| formula | space group | case | theory | result | lab value |
|---|---|---|---|---|---|
| Ti₂W₇ | P3̄m1 | - | DFT-r2SCAN | phonon contribution to the basal-plane electrical resistivity at 300 K 8.777 micro-ohm cm; c-axis electron-phonon resistivity at 300 K 13.16 micro-ohm cm; dimensionless electron–phonon coupling λ_el-ph 0.338; conduction-electron mean free path at 300 K 9.622 nm | - |
| Sc₃GaAlN₅ | R3m | uniaxial [0001] strain of +1.5% | DFT-PBEsol | lowest zone-center optical phonon frequency (negative if imaginary) 57.85 cm^-1; mean electronic dielectric constant ε_∞ 6.451; static refractive index n(0) averaged over directions 2.540; birefringence (n_e − n_o) -0.063 | - |
| BaIn₂Te₃Se | C2 | - | MACE-MPA-0 (machine-learned potential) | K_0 20 GPa | - |
| CaAg₄P₂ | Cmmm | - | PET-MAD-S 1.6 (machine-learned potential) | K_0 77 GPa | - |
| Zn₂SeTe | Pmmn | - | DFT (LDA) | density of states within about 0.2 eV of the Fermi energy 0.277 states/eV per atom | - |
| MoCo₃ | I4/mmm | - | SevenNet-0 (machine-learned potential) | atomic volume 11.7 A^3/atom | MoCo3 (P63/mmc): volume 11.69 Å³/atom (diffraction) |
| NS₂O | P1̄ | 8 GPa | rVV10 | lowest zone-center optical phonon frequency (negative if imaginary) 48.50 cm^-1 | - |
| KAlSbH | R3m | - | DFT-PBEsol | ε_s 10.1 | - |